Computed values

Compound; Space group; Method; V/N [Å³/atom]; experiment
LiBiZrF8; I-4; BEEF-vdW; 14.0; -
ThCBr; No. 12; r2SCAN+D4; 23.8; -
NiAgSb₂; No. 164; r2SCAN; 20.6; -
h-boron nitride; -; HSE06+D3; 8.8; volume 9.04 Å³/atom (diffraction)
Tl₇Sm₆InSe₁₄; No. 148; r2SCAN+rVV10; 29.4; -
Sn₂GeN₄; No. 227; r2SCAN+rVV10; 11.9; -
CsLa₂Au₃Ge₃; No. 187; PBE; 27.5; -
ZrCu₂As₂; No. 164; r2SCAN; 17.1; -